Benchmark for stannite-type Cu2CoSnS4

Young's modulus: calculated: DFT-r2SCAN 86 GPa | lab: 58.9 GPa (polycrystal, 97% dense, from ultrasonic speeds of sound)